[PET-OMat-S (machine-learned potential)] ferberite (FeWO4) (space group P2/c), +1% uniaxial strain along [001]: V/N = 11.9 Å3/atom [expt.: unstrained FeWO4 (P2/c): volume 11.31 Å³/atom (diffraction)]
[DFT (r2SCAN)] Cd3 Pb3 S2 Se4 (space group P4mm): V/N = 25.6 Å3/atom
[PET-OMAD-S (machine-learned potential)] Ge2 Pd5 Si3 (space group C2/m), at 2 GPa: V/N = 15.2 Å3/atom
[rVV10] I2 P1 Pb1 Sc1 (space group P-6m2): V/N = 39.0 Å3/atom